First-principles data

formula & symmetry & experiment & functional & result \\
\hline
Cd$_{4}$ZnHgSe$_{6}$ & P1 & - & HSE & density 5.877 g/cm³; average nearest-neighbor distance 2.581 angstrom; a 7.437 angstrom; lattice parameter b 7.440 angstrom; lattice parameter c 7.437 angstrom; average nearest-neighbor distance around Hg (CN = 4) 2.663 angstrom \\
La$_{4}$PtIn$_{3}$ & Pmm2 & - & r²SCAN & density 7.348 g/cm³; average nearest-neighbor distance 3.026 angstrom; a 4.653 angstrom; lattice parameter b 4.670 angstrom; lattice parameter c 11.39 angstrom; ⟨d$_{NN}$⟩ (Pt site, 9-fold coordination) 3.163 angstrom \\
SrGaB$_{2}$S$_{3}$O$_{3}$ & P1 & - & r²SCAN & density 3.479 g/cm³; average nearest-neighbor distance 1.685 angstrom; a 5.214 angstrom; lattice parameter b 5.541 angstrom; lattice parameter c 6.418 angstrom; mean nearest-neighbor distance d$_{NN}$(O) 1.342 angstrom \\
NaAgSeTe$_{2}$ & C2/c & - & r²SCAN & density 5.074 g/cm³; average nearest-neighbor distance 2.753 angstrom; a 6.791 angstrom; lattice parameter b 10.16 angstrom; lattice parameter c 9.007 angstrom; conventional unit cell angle β 101.5 ° \\
Mg$_{2}$NbO$_{3}$ & C2/m & - & GGA-PBEsol & density 5.436 g/cm³; average nearest-neighbor distance 2.095 angstrom; a 5.028 angstrom; lattice parameter b 2.913 angstrom; lattice parameter c 7.906 angstrom; conventional unit cell angle β 90.05 ° \\
MoSnS2Te2 & C2 & - & HSE & density 3.580 g/cm³; average nearest-neighbor distance 2.378 angstrom; a 8.939 angstrom; lattice parameter b 10.64 angstrom; lattice parameter c 6.646 angstrom; conventional unit cell angle β 128.4 ° \\
Mg2ThS4 & Cmmm & - & r²SCAN & density 4.237 g/cm³; average nearest-neighbor distance 2.718 angstrom; a 7.432 angstrom; lattice parameter b 10.82 angstrom; lattice parameter c 3.984 angstrom; ⟨d$_{NN}$⟩ (Mg site, 6-fold coordination) 2.718 angstrom \\
CoSnCl4F2 & P-1 & - & GGA-PBEsol & density 3.689 g/cm³; average nearest-neighbor distance 2.194 angstrom; a 5.840 angstrom; lattice parameter b 5.875 angstrom; lattice parameter c 6.126 angstrom; average nearest-neighbor distance around F (CN = 2) 2.026 angstrom \\
InAl5As6 & P3m1 & - & r²SCAN & density 4.073 g/cm³; average nearest-neighbor distance 2.474 angstrom; a 4.053 angstrom; lattice parameter c 20.04 angstrom; avg. 1NN shell distance (As site) 2.484 angstrom \\
CaGa$_{2}$Se$_{4}$ & Cccm & CaGa2Se4 (BaIn2Se4 type, Fddd): density = 4.68 g/cm³ (directly measured density) & r²SCAN & density 4.612 g/cm³; average nearest-neighbor distance 2.512 angstrom; a 6.279 angstrom; lattice parameter b 10.65 angstrom; lattice parameter c 10.67 angstrom; average nearest-neighbor distance around Se (CN = 2) 2.423 angstrom \\
CsBaGaCl$_{6}$ & P312 & - & r²SCAN & density 2.748 g/cm³; average nearest-neighbor distance 2.589 angstrom; a 7.313 angstrom; lattice parameter c 7.211 angstrom; ⟨d$_{NN}$⟩ (Ba site, 6-fold coordination) 3.059 angstrom \\
ZrScV$_{10}$ & C2/m & - & r²SCAN & density 6.029 g/cm³; average nearest-neighbor distance 2.504 angstrom; a 9.082 angstrom; lattice parameter b 6.127 angstrom; lattice parameter c 6.784 angstrom; conventional unit cell angle β 109.6 ° \\
Cs2RbKCl2F2 & P2/m & - & r²SCAN & density 3.179 g/cm³; average nearest-neighbor distance 3.086 angstrom; a 7.744 angstrom; lattice parameter b 4.548 angstrom; lattice parameter c 7.791 angstrom; conventional unit cell angle β 108.1 ° \\
CsAuZnTe$_{2}$ & Cmme & - & HSE & density 6.008 g/cm³; average nearest-neighbor distance 2.903 angstrom; a 6.788 angstrom; lattice parameter b 14.71 angstrom; lattice parameter c 7.201 angstrom; ⟨d$_{NN}$⟩ (Zn site, 4-fold coordination) 2.701 angstrom \\
delafossite CuCoO2 & R-3m & a = 2.849, c = 16.92 Å (3-layer polytype, powder) & r²SCAN & density 6.530 g/cm³; average nearest-neighbor distance 1.860 angstrom; a 2.835 angstrom; lattice parameter c 16.93 angstrom \\
Ni$_{6}$HfAl & P$\bar{6}$m2 & - & r²SCAN & density 9.771 g/cm³; average nearest-neighbor distance 2.494 angstrom; a 5.151 angstrom; lattice parameter c 4.125 angstrom; ⟨d$_{NN}$⟩ (Ni site, 12-fold coordination) 2.554 angstrom \\
Sr$_{4}$Li$_{3}$AgAs$_{4}$ & Imm2 & - & GGA-PBEsol & density 4.629 g/cm³; average nearest-neighbor distance 2.796 angstrom; a 4.464 angstrom; lattice parameter b 16.21 angstrom; lattice parameter c 7.721 angstrom; average nearest-neighbor distance around Sr (CN = 12) 3.278 angstrom \\
CuC$_{2}$NH$_{2}$I & P$\bar{1}$ & a = 4.148, b = 7.078, c = 8.049 Å (single crystal, single-crystal X-ray diffraction, on the paper's own axes) & HSE06+D3 & density 3.550 g/cm³; average nearest-neighbor distance 1.480 angstrom; a 4.159 angstrom; lattice parameter b 7.161 angstrom; lattice parameter c 8.060 angstrom; average nearest-neighbor distance around I (CN = 3) 2.640 angstrom \\
BaCdO$_{2}$ & Pnma & a = 6.168, b = 3.66, c = 11.95 Å (diffraction, on the paper's own axes) & r²SCAN & density 6.913 g/cm³; average nearest-neighbor distance 2.366 angstrom; a 6.163 angstrom; lattice parameter b 3.670 angstrom; lattice parameter c 11.97 angstrom; ⟨d$_{NN}$⟩ (Ba site, 7-fold coordination) 2.775 angstrom \\
CdHg$_{3}$ZnSTe$_{4}$ & Cm & - & r²SCAN & density 6.919 g/cm³; average nearest-neighbor distance 2.653 angstrom; a 14.81 angstrom; lattice parameter b 4.488 angstrom; lattice parameter c 10.95 angstrom; conventional unit cell angle β 119.4 ° \\
BeZn$_{5}$O$_{6}$ & P31m & - & r²SCAN & density 5.532 g/cm³; average nearest-neighbor distance 1.834 angstrom; a 5.434 angstrom; lattice parameter c 5.070 angstrom; average nearest-neighbor distance around Be (CN = 4) 1.675 angstrom; average nearest-neighbor distance around Zn (CN = 4) 1.971 angstrom \\
PtSe & R3m & - & r²SCAN & density 11.82 g/cm³; average nearest-neighbor distance 2.475 angstrom; a 10.58 angstrom; lattice parameter c 3.572 angstrom; ⟨d$_{NN}$⟩ (Se site, 5-fold coordination) 2.576 angstrom \\
La$_{4}$Rh$_{4}$PbSi$_{3}$ & I4mm & - & r²SCAN & density 7.719 g/cm³; average nearest-neighbor distance 2.696 angstrom; a 6.027 angstrom; lattice parameter c 14.91 angstrom; avg. 1NN shell distance (La site) 3.235 angstrom \\
Zr3Sn & P63/mmc & - & r²SCAN & density 7.299 g/cm³; average nearest-neighbor distance 3.136 angstrom; a 6.313 angstrom; lattice parameter c 5.172 angstrom; ⟨d$_{NN}$⟩ (Zr site, 12-fold coordination) 3.162 angstrom \\
Zn$_{2}$ZrO$_{4}$ & Imma & - & r²SCAN & density 5.731 g/cm³; average nearest-neighbor distance 2.028 angstrom; a 5.995 angstrom; lattice parameter b 6.328 angstrom; lattice parameter c 8.737 angstrom; ⟨d$_{NN}$⟩ (Zr site, 6-fold coordination) 2.101 angstrom \\
MgIr$_{2}$In & P4/mmm & - & r²SCAN & density 13.80 g/cm³; average nearest-neighbor distance 2.735 angstrom; a 4.446 angstrom; lattice parameter c 3.189 angstrom; ⟨d$_{NN}$⟩ (Mg site, 12-fold coordination) 2.871 angstrom \\
ScCu$_{4}$Ga & F$\bar{4}$3m & - & r²SCAN & density 7.523 g/cm³; average nearest-neighbor distance 2.570 angstrom; a 6.880 angstrom; ⟨d$_{NN}$⟩ (Ga site, 16-fold coordination) 2.884 angstrom \\
MnInSi & Pmmm & - & GGA-PBEsol & density 6.587 g/cm³; average nearest-neighbor distance 2.534 angstrom; a 4.260 angstrom; lattice parameter b 4.273 angstrom; lattice parameter c 5.481 angstrom; ⟨d$_{NN}$⟩ (Si site, 6-fold coordination) 2.604 angstrom \\
Sr$_{2}$BN$_{2}$Cl & R$\bar{3}$m & Sr2BN2Cl (orthorhombic): density = 3.501 g/cm³ (X-ray density) & r²SCAN & density 3.327 g/cm³; average nearest-neighbor distance 2.035 angstrom; a 4.092 angstrom; lattice parameter c 25.76 angstrom; ⟨d$_{NN}$⟩ (Cl site, 6-fold coordination) 3.167 angstrom \\
Ir2PtAl4 & R-3m & - & r²SCAN & density 10.92 g/cm³; average nearest-neighbor distance 2.517 angstrom; a 4.215 angstrom; lattice parameter c 20.39 angstrom; ⟨d$_{NN}$⟩ (Pt site, 14-fold coordination) 2.778 angstrom \\
Be$_{2}$SnZn$_{2}$S$_{5}$ & Imm2 & - & HSE & density 3.708 g/cm³; average nearest-neighbor distance 2.235 angstrom; a 3.670 angstrom; lattice parameter b 20.84 angstrom; lattice parameter c 5.010 angstrom; avg. 1NN shell distance (S site) 2.303 angstrom \\
CaCu$_{2}$SiS$_{4}$ & I$\bar{4}$2m & - & r²SCAN & density 3.429 g/cm³; average nearest-neighbor distance 2.257 angstrom; a 5.876 angstrom; lattice parameter c 9.074 angstrom; ⟨d$_{NN}$⟩ (Ca site, 4-fold coordination) 2.745 angstrom \\